Simulation summary

When CaPt2Au4 in I4/mmm is calculated with HSE06, the calculated band gap is 0.00 eV.
When trigonal Ca2Al2Te5 in P-3m1 is calculated with HSE06+D3, the calculated band gap is 1.07 eV.
We ran PBEsol on monoclinic ordered TlBr0.8I0.2 in C2/m and found that its calculated band gap is 1.74 eV.
We ran vdW-DF3-opt2 on triclinic CuInSnTeSe3 in P1 and found that its calculated band gap is 0.26 eV.
We ran HSE06 on monoclinic Lu3ScGe4 in Cm (+2% biaxial strain in the (010) plane) and found that its calculated band gap is 0.00 eV.
We ran RS-DDH on trigonal TiGe2O6 in P-31m (on the lattice of ZrGe2O6) and found that its calculated band gap is 3.41 eV.
When triclinic BaNa2GeSSe3 in P1 is calculated with LDA, the calculated band gap is 1.78 eV.
We ran DD-RSH-CAM on triclinic C14H14N4O6 in P-1 (at 1 GPa) and found that its calculated band gap is 5.69 eV.
We ran PBEsol on tetragonal PbZnSbF in P4/nmm and found that its calculated band gap is 0.00 eV.
When cubic potassium hexabromotellurate(IV) in Fm-3m (-2% uniaxial strain along [001]) is calculated with evGW@r²SCAN, the calculated band gap is 3.70 eV. In the lab, unstrained K2TeBr6 (P21/c) shows an optical gap of 2.17 eV (optical).
When Sn2BiAsSe5 in Cmc21 is calculated with PBEsol, the calculated band gap is 0.00 eV.
When rhombohedral niobium disulphide in R-3m (-3% uniaxial strain along [11-20]) is calculated with HISS, the calculated band gap is 0.00 eV. When unstrained NbS2 (phase not stated) is measured, the band gap is 0 eV (a metal, no gap).
We ran GW (G0W0 from PBEsol) on monoclinic GaAl4BP6 in Cm (+1% uniaxial strain along [010]) and found that its calculated band gap is 1.78 eV.
When monoclinic C26H28N4O2 in P21/c (at 0.5 GPa) is calculated with ωB97X, the calculated band gap is 6.82 eV.
We ran LDA on tetragonal Pt4CoAl5 in P4/mmm (+1.5% shear strain between [001] and [100]) and found that its calculated band gap is 0.00 eV.
When rhombohedral MnZrO3 in R3c is calculated with HSE06, the calculated band gap is 4.58 eV.
When monoclinic C20H8N2S4 in P21 (at 6 GPa) is calculated with HSE06+D3(BJ), the calculated band gap is 2.04 eV.
We ran HSE06 on orthorhombic BaSrCdP2 in Cmc21 (on the lattice of BaSrZnP2) and found that its calculated band gap is 1.64 eV.
We ran HSE06+SOC on trigonal Co2Ga2Se5 in P-3m1 and found that its calculated band gap is 0.00 eV.
We ran vdW-DF3-opt2 on As4GeS8 in F-43m (at 1.5 GPa) and found that its calculated band gap is 0.73 eV.
We ran MGGAC on orthorhombic RuRhCo6 in Pmm2 and found that its calculated band gap is 0.00 eV.
We ran HSE06 on Nb2Sn3SSe9 in P3m1 and found that its calculated band gap is 0.00 eV.
We ran r2SCAN on orthorhombic As3InS6 in Cmc21 and found that its calculated band gap is 1.22 eV.
We ran optB88-vdW on CoAg in P21/m and found that its calculated band gap is 0.00 eV.
When ZnHgGe2P3As in P1 is calculated with HSE06, the calculated band gap is 1.37 eV.
When Cu3Au-type Ni3Pt is calculated with r2SCAN, the calculated band gap is 0.00 eV.
When tetragonal Zn5In2S8 in I-4m2 (-0.8% uniaxial strain along [110]) is calculated with HSE06, the calculated band gap is 2.67 eV. Experimentally, unstrained Zn5In2S8 (hexagonal) has a band gap of 2.84 eV.
We ran HSE06@PBE on SnGe3O8 in C2/m (+2% uniaxial strain along [100], other dimensions held) and found that its calculated band gap is 2.92 eV.
When trigonal RbMgBiCl6 in P312 (at 3 GPa) is calculated with LAK, the calculated band gap is 4.63 eV.
We ran M06-HF on GaInPAs in Pmm2 and found that its calculated band gap is 5.67 eV.
When orthorhombic Ca4SnSiO8 in Cmmm (on the lattice of Ca4SiGeO8) is calculated with HSE06 (remark: doubtful: two programs disagree under PBEsol), the calculated band gap is 6.06 eV.
We ran HSE06 on tetragonal CdPb4Se5 in I4/mmm (+2% biaxial strain in the (110) plane) and found that its calculated band gap is 0.95 eV.